Pd2Si (space group Pnma) | DFT-r2SCAN | ħω_p 4.3 eV | r.m.s. band velocity at the Fermi level 0.73 ×10⁶ m/s | DOS at EF summed over both spin channels 0.18 per eV per atom | λ 0.32 | electron-phonon coupling parameter for transport 0.31 | median phonon energy weighted by α_tr²F(ω)/ω 10 meV; vs lab value: Pd2Si (P-62m): plasma energy = 2.8 eV (Drude fit to optical constants)
yttrium scandium selenide YScSe3 (space group R3) | r²SCAN+rVV10 | √⟨u²⟩ per Cartesian component for Y at 298 K 0.095 Å | √⟨u²⟩ per Cartesian component for Sc at 298 K 0.095 Å | √⟨u²⟩ per Cartesian component for Se at 298 K 0.095 Å
Ca1 O6 Pt1 Te1 (space group P312), free carriers (electrons) | HSE06+SOC | Seebeck coefficient α for a doping density of 1e+18/cm³ at 300 K -629 μV K⁻¹ | Seebeck coefficient α for a doping density of 1e+19/cm³ at 300 K -432 μV K⁻¹ | Seebeck coefficient α for a doping density of 1e+20/cm³ at 300 K -243 μV K⁻¹ | Seebeck coefficient α for a doping density of 1e+21/cm³ at 300 K -106 μV K⁻¹
manganese vanadium oxide MnV2O6 (space group C2/c) | r²SCAN+U | r.m.s. amplitude of vibration of oxygen parallel to the a axis at 298 K 0.119 Å | r.m.s. amplitude of vibration of oxygen parallel to the b axis at 298 K 0.157 Å | 298 K rms displacement ⟨u_c²⟩^(1/2) of oxygen atoms 0.122 Å
palladium telluride Pd3Te2 (space group R32) | PBEsol+SOC | ħω_p 3.7 eV | r.m.s. band velocity at the Fermi level 0.58 ×10⁶ m/s | DOS at EF summed over both spin channels 0.32 per eV per atom | λ 0.18 | electron-phonon coupling parameter for transport 0.19 | median phonon energy weighted by α_tr²F(ω)/ω 14 meV
indium vanadium oxide InVO4 (space group Cmcm) | DFT-r2SCAN | frequency of the strongest Raman-active phonon 930 cm-1 | area fraction of the most intense Raman line in per cent 33 | scattering efficiency of the most intense Raman band 250 ×10⁻⁹ per cm per sr | Raman efficiency summed over all modes 780 ×10⁻⁹ per cm per sr | mean ε∞ 3.86
Ca2 O9 P2 Ti1 (space group Cc) | DFT-r2SCAN | single-crystal elastic constant C11 205 GPa | single-crystal elastic constant C12 67.4 GPa | single-crystal elastic constant C13 72.6 GPa | single-crystal elastic constant C22 219 GPa | single-crystal elastic constant C23 83.9 GPa | single-crystal elastic constant C33 129 GPa
B1 Mg1 O3 Rb1 (space group P213) | DFT-r2SCAN | max. polar LO freq. 1391 cm-1
calcium magnesium arsenide CaMg5As4 (space group P-3m1) | DFT-r2SCAN | √⟨u²⟩ per Cartesian component for Ca at 298 K 0.099 Å | √⟨u²⟩ per Cartesian component for Mg at 298 K 0.110 Å | √⟨u²⟩ per Cartesian component for As at 298 K 0.091 Å
CuBe2GaS4 (space group I-42m), at 300 K | DFT-r2SCAN | 100 × F_cubic/F_harmonic at classical thermal displacements 17 | percent of heat-carrying phonon scattering due to four-phonon processes 10 | percentage of κ_lat carried by phonon coherences 1
Ca4 S1 Se3 (space group P4/mmm), temp. 600 K | r²SCAN+rVV10 | cutoff frequency for 50% of the phonon heat transport in 100 nm grains 95 cm-1 | cutoff frequency for 90% of the phonon heat transport in 100 nm grains 143 cm-1
barium lanthanum iridium oxide Ba3LaIrO6 (space group R-3c) | DFT-r2SCAN | max. polar LO freq. 533 cm-1
aluminum chromium oxide AlCrO3 (space group R-3), temp. 600 K | r²SCAN+U | phonon frequency at which cumulative κ_lat reaches 50% of the total 132 cm-1 | phonon frequency at which cumulative κ_lat reaches 90% of the total 333 cm-1
pyrochlore Dy2V2O7 | r²SCAN+U | V/N 11 Å³/atom
Ag2 Ge1 Te3 (space group Cc) | r²SCAN+SOC (remark: The undoped crystal's own electrons and holes change the coefficient by 10 μV/K or more up to 10¹⁹ per cm³ at 300 K, up to 10¹⁹ at 600 K and up to 10²⁰ at 900 K, and the second set's often at heavier doping and lower temperature too. Those values, of which some even have their sign reversed, hang on the gap, and on giving electrons and holes the same relaxation time. r2SCAN usually makes a gap too narrow. HSE06 gives these bands a gap of 0.27 eV) | undoped Seebeck coefficient along the best-conducting direction at 300 K -61 μV K⁻¹ | undoped Seebeck coefficient along the best-conducting direction at 600 K -10 μV K⁻¹ | undoped Seebeck coefficient along the best-conducting direction at 900 K -1 μV K⁻¹ | thermoelectric power of the undoped crystal along its second-best conducting axis at 300 K -86 μV K⁻¹ | thermoelectric power of the undoped crystal along its second-best conducting axis at 600 K -130 μV K⁻¹ | thermoelectric power of the undoped crystal along its second-best conducting axis at 900 K -73 μV K⁻¹
hafnium ruthenium antimonide HfRuSb (space group F-43m) | DFT-r2SCAN | energy of the highest-frequency phonon mode 25 meV